Simulation summary

We ran r²SCAN+rVV10 on MnSbS2Br (space group No. 12) and found that its ρ_calc is 4.67 g/cm^3, its decomposition energy ΔE_d (compound minus competing phases) is -28 meV atom⁻¹ and its E_coh is 3.56 eV per atom.

We ran r2SCAN on Sc4Ta3C7 (space group R-3m) and found that its bulk elastic modulus is 229 GPa.

When FeTaO4 (space group Pmma) is calculated with r²SCAN+U, the net magnetic moment μ is 0.0 Bohr magnetons per atom.

When 15R-ZnS is calculated with r2SCAN, the ΔH_f is -1.0 eV per atom. Experimentally, ZnS (F-43m) has a formation enthalpy of -206.1 kJ/mol.

When a Te_I center in Al2PI2Br (space group No. 122) is calculated with the study of a defect (r²SCAN, along one configuration coordinate), the room-temperature linewidth of the acceptor emission band is 0.38 eV and the HR factor of the defect is 15.1.

When Cd2Al6Te11 (space group No. 5) is calculated with r²SCAN+rVV10, the bulk elastic modulus is 33 GPa.

When InSnNb2S4 (space group P3m1) is calculated with r²SCAN+rVV10, the computed E_gap is 0.0 eV.

When Bi6CuZr6S19Cl5 (space group No. 11) is calculated with r²SCAN+rVV10, the cell volume per atom is 24 A^3/atom.